Cu2Ga3AsSe2S2 [I-4m2] by r2SCAN meta-GGA -> formation energy -0.58 eV per atom
Cd2ZnSe2S [Cmc21] by HSEsol -> high-frequency dielectric constant ε_∞ 5.82, frequency of the lowest Γ-point optical mode 43 1/cm, maximum phonon frequency ω_max at Γ (with NAC) 323 1/cm
orthorhombic PrFeN2 [Cmcm], (131) facet by r2SCAN meta-GGA -> surface energy γ 1.47 J/m²
orthorhombic Fe2Co3Al [Cmmm] by r2SCAN meta-GGA -> shear modulus of elasticity 122 GPa, elastic modulus (E) 306 GPa
trigonal GaAl2C [P-3m1] by r2SCAN meta-GGA -> calculated density 3.66 g/cm3, energy above the convex hull of competing phases 93 meV per atom, cohesive energy (E_coh) 4.44 eV per atom, N(E_F) 0.13 per eV per atom
Ta2VO6 [P42/mnm] by r2SCAN+U -> volume 11.6 A^3/atom [observed: volume 11.05 Å³/atom (diffraction)]
alpha-tin monoxide [P4/nmm], (001) facet by r2SCAN+rVV10 -> valence band maximum below the vacuum level 4.43 eV [observed: SnO (P4/nmm): ionisation energy 4.65 eV (film, p-type, measured in air, photoelectron spectroscopy in air)]
orthorhombic NaLiGa2 [Cmcm], spin polarisation off by r2SCAN+rVV10 -> volume 17.8 A^3/atom
monoclinic GeSiB5 [Cm] by r2SCAN+rVV10 -> calculated density 3.42 g/cm3, energy above the convex hull of competing phases 32 meV per atom, cohesive energy (E_coh) 5.77 eV per atom
tetragonal Li5Ag4Sb3 [I-4m2] by r2SCAN meta-GGA -> total magnetic moment per atom 0.00 Bohr magnetons per atom
monoclinic Zn2TeS [Cm] by r2SCAN+rVV10 -> B_0 64 GPa
monoclinic La3TaV2O9 [P2_1/c] by r2SCAN+U -> calculated density 7.21 g/cm3, energy above the convex hull of competing phases -2 meV per atom